Simulation summary

Calculations on BiScO4 in I-4 with r2SCAN yield a volume of 26.7 Å³ per atom.
With PET-OMAD-S (machine-learned potential), we obtain for NbTiCN in P4/mmm a volume of 10.2 Å³ per atom.
With PBEsol, we obtain for LiInO in P4/mmm (+3% equibiaxial strain in (110)) a volume of 13.6 Å³ per atom.
Calculations on CoSi in Pnma with PBEsol yield a volume of 11.3 Å³ per atom.
Calculations on Fe5Ni in P-6m2 with PBE (remark: not the ground state; doubtful) yield a volume of 10.5 Å³ per atom.
With PBE, we obtain for GePbC2 in R3m a volume of 18.2 Å³ per atom.
With LDA, we obtain for ordered Hg0.5Zn0.5S0.5Se0.5 in P3m1 (+1.6% equibiaxial strain in (0001)) a volume of 23.6 Å³ per atom.
Calculations on NiNbAs in Pnma with PBE yield a volume of 14.4 Å³ per atom.
In experiments on MgO (Fm-3m), the volume is 9.33 Å³/atom (diffraction). Calculations on h-MgO in P63/mmc with PET-OMat-S (machine-learned potential) yield a volume of 11.4 Å³ per atom.
In the lab, AgNbO3 (Pbcm) shows a volume of 12.15 Å³/atom (292 K, diffraction). Calculations on silver niobate in C2/m with WC yield a volume of 15.5 Å³ per atom.
With PBEsol, we obtain for ordered GeSe0.5Te0.5 in R-3m a volume of 23.6 Å³ per atom.
Calculations on full-Heusler Ni2MnGe (under 2.5 GPa pressure) with PBEsol yield a volume of 11.6 Å³ per atom.